Compound, Space group, Method, Volume [Å³ per atom], measured
Ca3Cu7Mg2, "R-3m, no. 166", MACE-MPA-0 (machine-learned potential), 18.1, -
M-YTaO4, C2/c, r2SCAN+rVV10, 12.1, YTaO4 (P2/c): volume = 12.22 Å³/atom (diffraction)
Cr2ZnN, "Cmcm, no. 63", DFT-PBEsol, 10.5, -
CoAg3Al4, C222, DFT-r2SCAN, 15.1, -
Co2WSi2, "I4/mmm, no. 139", MACE-MPA-0 (machine-learned potential), 11.6, -
LaAg2Zn2, "I4/mmm, no. 139", DFT-r2SCAN, 20.8, -
Cs2PdTeSe, "Pmc2_1, no. 26", r2SCAN+D3(BJ), 34.7, -
Hg2SeTe, Pmn21, DFT-r2SCAN, 32.5, -
Cu2HgSnS4, Pmn21, SevenNet-0 (machine-learned potential), 21.9, -
Pt2Ag, "I4_1/amd, no. 141", DFT-PBEsol, 16.7, -
CoPS3, C2/m, rev-vdW-DF2, 17.3, -
ScPd2Cu, "Fmmm, no. 69", SevenNet-l3i5 (machine-learned potential), 15.6, -